First-principles data

Calculations on hexagonal MnCoGe ((10-10) plane strained biaxially by +2.4%) with HSE yield a V/N of 14 Å3/atom.
Calculations on Cd3 Se3 Te1 Zn1 (Cm) with r2SCAN0 yield a V/N of 28 Å3/atom.
Calculations on Nb1 Rh1 (P4/mmm) ((100) plane strained biaxially by +0.8%) with GGA-PBEsol yield a V/N of 15 Å3/atom. In the lab, unstrained Nb1 Rh1 (P4/mmm) shows a volume of 15.38 Å³/atom (diffraction).
With HSE, we obtain for Ag1 S2 Tl1 (P-4m2) a V/N of 26 Å3/atom.
Calculations on Br3 Cl1 Cs2 Pd1 (Amm2) with LC-ωPBE yield a V/N of 42 Å3/atom.
With DFT-LDA, we obtain for LaSiAl3 (I4mm) a V/N of 19 Å3/atom.
Calculations on CsRbH2Te2 (Pm) with GGA-PBEsol yield a V/N of 36 Å3/atom.
With HISS+SOC, we obtain for Hf3 O1 Ta1 (Pm-3m) (+3% [110] uniaxial strain) a V/N of 18 Å3/atom.
With HISS, we obtain for Cr2 Mn1 Se4 (P-1) ((001) plane strained biaxially by -2%) (remark: doubtful) a V/N of 20 Å3/atom.
Calculations on Na2 Sb1 Sc1 Te4 (P2/m) with DFT-LDA yield a V/N of 28 Å3/atom.
Calculations on Ag2 Rh3 Sb1 (P-3m1) ((0001) plane strained biaxially by +1.2%) with GGA-PBEsol yield a V/N of 16 Å3/atom.
Calculations on Li1 Rb1 S1 (F-43m) with PET-MAD-S 1.6 (machine-learned potential) yield a V/N of 30 Å3/atom. As measured, Li1 Rb1 S1 (P4/nmm) has a volume of 23.67 Å³/atom (diffraction).
Calculations on manganese gallium nitride (Pm-3m) with MACE-MPA-0 (machine-learned potential) yield a V/N of 11 Å3/atom. Experimentally, it has a volume of 11.85 Å³/atom (diffraction).
With GGA-PBEsol, we obtain for Ca2HgSSe2 (Cmc21) a V/N of 29 Å3/atom.
With GGA-PBEsol, we obtain for Se4 Sr1 (C2/c) a V/N of 25 Å3/atom.
With PET-MAD-S 1.6 (machine-learned potential), we obtain for SrSnF6 (P312) a V/N of 17 Å3/atom.
Calculations on Ag1 Al3 (Cmcm) with GGA-PBEsol yield a V/N of 16 Å3/atom.
Calculations on Ga2AlBP4 (R3m) with PET-MAD-S 1.6 (machine-learned potential) yield a V/N of 18 Å3/atom.
With HSE, we obtain for Au1 Ta4 (Fmmm) a V/N of 18 Å3/atom.
Calculations on Al1 Hf1 In1 Nb1 (P4mm) with MS2 yield a V/N of 19 Å3/atom.
Calculations on KAgF2 (R-3m) with SevenNet-l3i5 (machine-learned potential) yield a V/N of 23 Å3/atom.
Calculations on Mg1 Rh1 Ti1 Tl1 (F-43m) with TM yield a V/N of 17 Å3/atom.
Calculations on D022 VPt3 (+1.5% [110] uniaxial strain) with SOGGA11 yield a V/N of 15 Å3/atom. In the lab, unstrained VPt3 (I4/mmm) shows a volume of 14.36 Å³/atom (diffraction).
Calculations on cristobalite-type boron phosphate with GGA-PBEsol yield a V/N of 11 Å3/atom. As measured, it has a volume of 10.38 Å³/atom (diffraction).
With PET-MAD-S 1.6 (machine-learned potential), we obtain for Pb8S3Se4Te (R3m) a V/N of 29 Å3/atom.
Calculations on K1 Rb3 Se2 (P-4m2) with PBE0-1/3 yield a V/N of 42 Å3/atom.
With MACE-MPA-0+D3(BJ) (machine-learned potential), we obtain for Ga1 In1 S1 Se1 (P63mc) a V/N of 26 Å3/atom.
Calculations on C1 Ga1 Ta1 Ti1 (P-3m1) with HISS yield a V/N of 14 Å3/atom.
With r²SCAN, we obtain for Mn1 Rh1 Te1 (F-43m) a V/N of 19 Å3/atom.
Calculations on As2 Au1 K4 Rb1 (R-3m) with MS1 yield a V/N of 34 Å3/atom.
With DFT-LDA, we obtain for Al2 Na2 S3 Te1 (C2) a V/N of 24 Å3/atom.
Calculations on Ag2 In2 S1 Se4 Zn1 (Cm) with PET-OMat-S (machine-learned potential) yield a V/N of 27 Å3/atom.